Computed values

LuCuSi (P63mc) | PET-OMat-S (machine-learned potential) | volume 17.3 A^3/atom; vs experimental value: LuCuSi (P63/mmc): volume = 17.33 Å³/atom (diffraction)
YCuOS (P4/nmm) | PET-OMat-S (machine-learned potential) | G_Hill 39.12 GPa | Hill-averaged Young's modulus 102.8 GPa | elastic tensor component C11 193.2 GPa | elastic tensor component C12 53.15 GPa | elastic tensor component C13 61.48 GPa | elastic tensor component C33 113.7 GPa
RbIrS2 (R-3m), same cell size and shape as CsIrS2 | DFT (r2SCAN) | average nearest-neighbour interatomic distance 2.671 Å | Rb-site bond length averaged over the 6 nearest neighbours 3.347 Å
Y2CoRh2Ge (C2/m) | hybrid DFT (HSE06) | volume 16.9 A^3/atom
MgVI4 (R-3m) | r²SCAN+rVV10 (remark: doubtful) | conduction-band effective mass 1.54 m_0
SrCuTeF (P4/nmm), uniaxial ε_[100] = +2.4%, ε⊥ = 0 | DFT (PBEsol) (remark: doubtful) | ε(0) 14.6
ScInSSe (R3m) | hybrid DFT (HSE06) | calculated band-gap energy 0.48 eV
Cs2TaOBrCl4 (I4mm) | MACE-MPA-0 (machine-learned potential) | volume 33.7 A^3/atom
CrB-type VB (Cmcm) | rSCAN | electronic density of states near the Fermi level (within about 0.2 eV) 0.292 states/eV per atom | average band velocity magnitude at EF 4.119 10⁵ m/s
BeHg3TeS3 (R3m), -1.6% uniaxial strain parallel to [1-100] | DFT (r2SCAN) | strain energy Es 0.936 meV/atom | applied uniaxial stress (σ > 0 for tension) -0.743 GPa
CdZn5S3Se3 (P3m1) | r²SCANh | calculated band-gap energy 2.36 eV
InGaS2 (R3m) | rVV10 | bulk elastic modulus 33 GPa
Al2NP (Cm) | DFT (r2SCAN) (remark: doubtful) | direction-averaged hole mass mh (harmonic mean) 0.479 m_0
CsVN2 (Fd-3m) | DFT (r2SCAN) (remark: doubtful: two programs disagree under PBEsol) | one-third of the trace of the high-frequency dielectric tensor 12.99 | directionally averaged long-wavelength refractive index 3.604
BaSc2S2Se2 (Cccm) | DFT (PBEsol) | ε(0) 10.3
Rb4SeTe (R-3m), -3.6% biaxial strain in the (11-20) plane | DFT (LDA) | one-third of the trace of the high-frequency dielectric tensor 3.572 | directionally averaged long-wavelength refractive index 1.890
RhAl7 (P4/mmm) | AM05 | electronic density of states near the Fermi level (within about 0.2 eV) 0.339 states/eV per atom
CO2 (R-3c) | r²SCAN+D3(BJ) (remark: doubtful) | unit cell dimension a 9.784 Å | unit cell dimension c 12.09 Å
ClF5 (Cmc21) | r²SCAN+D3(BJ) (remark: doubtful: two programs disagree under rVV10) | calculated band-gap energy 4.01 eV
AgSn2Sb (R3m) | DFT (r2SCAN) | electronic density of states near the Fermi level (within about 0.2 eV) 0.473 states/eV per atom | average band velocity magnitude at EF 8.737 10⁵ m/s | orientationally averaged unscreened plasma frequency 6.762 eV | ħω_p,ab 5.663 eV | bare c-axis plasma frequency ωp,c 8.545 eV | orientation-averaged ρλ product 11.30 10⁻¹⁶ Ω m²
Ti4ZnInN2 (P-6m2), -2% uniaxial strain parallel to [1-100] | PET-MAD-S 1.6 (machine-learned potential) | volume 13.5 A^3/atom
PbSi2CGe2 (Imm2), same cell size and shape as SnSi2CGe2 | BEEF-vdW | electronic density of states near the Fermi level (within about 0.2 eV) 0.271 states/eV per atom
IrCuAl2 (P-6m2), same cell size and shape as NiCuAl2 | hybrid DFT (HSE06) | electronic density of states near the Fermi level (within about 0.2 eV) 0.408 states/eV per atom
CdHg2ZnS4 (R3m) | DFT (r2SCAN) | unit cell dimension a 4.074 Å | unit cell dimension c 40.35 Å | mass density 6.075 g/cm3 | average nearest-neighbour interatomic distance 2.467 Å
K4CuP2S8 (P-1) | DFT (r2SCAN) | total magnetic moment per atom 0.07 Bohr magnetons per atom
BiNbO4 (Cmc2_1) | DFT (r2SCAN) | volume 13.9 A^3/atom; vs experimental value: BiNbO4 (P-1): volume = 13.55 Å³/atom (diffraction)
MgCdZn3Te5 (R3m) | DFT (PBEsol) | conduction-band effective mass 0.09 m_0
GeC (P4_2/mnm) | DFT (PBEsol) | energy difference ΔE with respect to the R3m phase 103.3 meV/atom
Ca2N2Se (C2/c) | hybrid DFT (HSE06) (remark: doubtful: it relaxed to a cell whose proportions differ from the given one's by over 8%) | calculated band-gap energy 0.26 eV
AuC2N3 (Cmcm), (001) biaxial strain, ε∥ = +2.4%, ε⊥ = 0 | GW (G0W0@PBE) | calculated band-gap energy 4.16 eV
Ba2Mg2As2O (I4/mmm) | DFT (PBEsol) | unit cell dimension a 4.402 Å | unit cell dimension c 16.67 Å | mass density 5.027 g/cm3 | average nearest-neighbour interatomic distance 2.545 Å
YScZnAg (F-43m) | DFT (r2SCAN) | volume 21.3 A^3/atom